DFT results

HfPt2SeTe5 (space group P3m1), I substituting for Te (site 4 of 5), 1 in 20
functional: PET-OMAD-S (machine-learned potential)
remark: doubtful: it includes the strain energy of another functional's geometry
ΔE_sub: 0.28 eV

tetragonal YZnAsO(100) slab (space group P4/nmm), 5.9 Å film
functional: HSE06@PBE
computed E_g (direct): 0.981 eV
measured: bulk YZnAsO (P4/nmm): band gap 1.9 eV (optical)

AlBN2 (space group P3m1), (11-20) surface, 7.1 Å film
functional: PBE
surface energy per unit area: 0.71 J/m²

Sc2AlN3 (space group Immm), (001) surface, 18.3 Å film
functional: MACE-MPA-0 (machine-learned potential)
surface energy per unit area: 2.45 J/m²